Computed values

compound  symmetry  system  functional  remark  result  lab value
CuLuS₂  #166  -  PBEsol  -  calculated direct band gap 1.585 eV  -
NiAs-type SnCu  #194  -  TM  -  calculated bandgap energy 0.00 eV  -
MgBe2ZnS4  P-42m  -  PBEsol  -  electron effective mass m* 0.53 m_e  -
PdCu  #166  in the unit cell of PdAg  r²SCAN+D3(BJ)-ATM  -  calculated bandgap energy 0.00 eV  unstrained PdCu (Pm-3m): band gap 0 eV (metallic, no gap)
SrCaSb  #139  -  r²SCAN+rVV10  -  direction-averaged hole mass mh (harmonic mean) 1.496 m_e  -
CaBeSbH  P3m1  -  r2SCAN  -  ΔEf -0.67 eV/atom  -
LaMgAuAg  #160  -  LAK  -  density of states within about 0.2 eV of the Fermi energy 0.721 states/eV per atom; ⟨vF⟩ 4.832 10⁵ m/s  -
KDyTe₂  #166  -  r2SCAN  without LO-TO splitting  highest-frequency Γ mode without LO–TO splitting 134 cm-1  -
rock-salt ZnS  Fm-3m  -  PBEsol  -  density of states within about 0.2 eV of the Fermi energy 0.244 states/eV per atom; ⟨vF⟩ 3.653 10⁵ m/s  -
ordered In₀.₅Ga₀.₅P₀.₂₅As₀.₇₅  #160  -  HSE06  -  calculated bandgap energy 0.58 eV  -
ordered TiSi₀.₅Ge₀.₅  #10  -  HSE06  -  calculated bandgap energy 0.00 eV  -
Co₃NiSi₈  #221  -  HISS  -  mean atomic volume 12.3 A^3/atom  -
Pd₄S  #114  -  PET-OMat-S (machine-learned potential)  -  minimum optical phonon frequency ω_min at the Γ point (imaginary modes negative) 44.76 cm-1  -
Sr₂EuAl  #99  -  SevenNet-0 (machine-learned potential)  -  mean atomic volume 40.6 A^3/atom  -
MoN  #194  -  r2SCAN  -  unit-cell edge length a 2.845 Å; c-axis lattice parameter 11.39 Å; density 9.142 g/cm^3; average nearest-neighbor distance 2.156 Å  MoN (phase not stated): density 9180 kg/m³
TaTi2C3  P4/nmm  -  PET-OMat-S (machine-learned potential)  -  mean atomic volume 10.6 A^3/atom  -
LaZnCd  #194  -  HSE06  -  calculated bandgap energy 0.00 eV  -
KIBr  #12  -  PBEsol  -  electron effective mass m* 0.70 m_e  -
ordered BaSe₀.₂₅Te₀.₇₅  #47  -  r²SCANh  -  calculated direct band gap 2.498 eV  -
ordered Sr₂BO₃Br₀.₅Cl₀.₅  #156  -  r²SCAN+D3(BJ)-ATM  -  minimum optical phonon frequency ω_min at the Γ point (imaginary modes negative) 67.00 cm-1; one-third of the trace of the high-frequency dielectric tensor 2.902; n_avg (long-wavelength limit, mean over directions) 1.704; birefringence (ne − no) -0.033  -
W3MoSO7  Pm  -  r²SCAN+D3(BJ)  -  mean atomic volume 12.4 A^3/atom  -
Al₂Se₃  #9  under biaxial strain of -2% in the (001) plane  PBEsol  -  E_strain 4.568 meV per atom; average in-plane stress (σxx + σyy)/2 (tensile > 0) -1.604 GPa  -
HfPd2In  Fm-3m  -  OFR2  -  density of states within about 0.2 eV of the Fermi energy 0.574 states/eV per atom; ⟨vF⟩ 4.688 10⁵ m/s  -
HfSi₂GeO₈  #35  pressure: 3 GPa  r2SCAN  -  unit-cell edge length a 6.087 Å; b lattice parameter 6.296 Å; c-axis lattice parameter 5.771 Å; density 6.536 g/cm^3; average nearest-neighbor distance 1.811 Å; min. Si–1NN distance 1.756 Å  -
Co₂FeAl  #225  -  PBEsol  -  minimum optical phonon frequency ω_min at the Γ point (imaginary modes negative) 248.8 cm-1  -
Co3Si  Pm-3m  -0.75% biaxial strain in the (111) plane  HISS  without LO-TO splitting  highest-frequency Γ mode without LO–TO splitting 332 cm-1  -
LiCdP  #186  -  LDA  doubtful: it includes the strain energy of another functional's geometry  ΔEf -0.42 eV/atom  -
HfGe₃Zr₄N₂  #69  -  MACE-MPA-0 (machine-learned potential)  doubtful: it relaxed to a cell whose proportions differ from the given one's by over 8%  bulk modulus B 110 GPa  -
Pd₂AgSn  #225  -  PBEsol  -  density of states within about 0.2 eV of the Fermi energy 0.381 states/eV per atom; ⟨vF⟩ 9.418 10⁵ m/s; modulus of rigidity (Hill average) 24.39 GPa; VRH Young's modulus 69.54 GPa; elastic stiffness c11 158.4 GPa; elastic stiffness c12 154.4 GPa  -
3R-NbS₂  -  sheared by +4.5% between the [112̄0] and [0001] axes  optB88-vdW  without LO-TO splitting  highest-frequency Γ mode without LO–TO splitting 377 cm-1  unstrained NbS2 (3-layer polytype, R3m): highest zone-centre phonon 450 cm⁻¹ (Raman spectroscopy)
TeSeO₆  #148  1/1 SL  PET-MAD-S 1.6 (machine-learned potential)  -  orientation-averaged phonon thermal conductivity at room temperature 55.63 W/m·K; lattice thermal conductivity κ⊥ (normal to c) at room temperature 50.05 W/m·K; lattice thermal conductivity in the c direction at room temperature 66.81 W/m·K; isotopically pure lattice thermal conductivity κ_pure at room temperature, averaged over x, y and z 57.52 W/m·K  -
CuGaSnTe₄  #82  -  LDA  without LO-TO splitting  highest-frequency Γ mode without LO–TO splitting 206 cm-1  -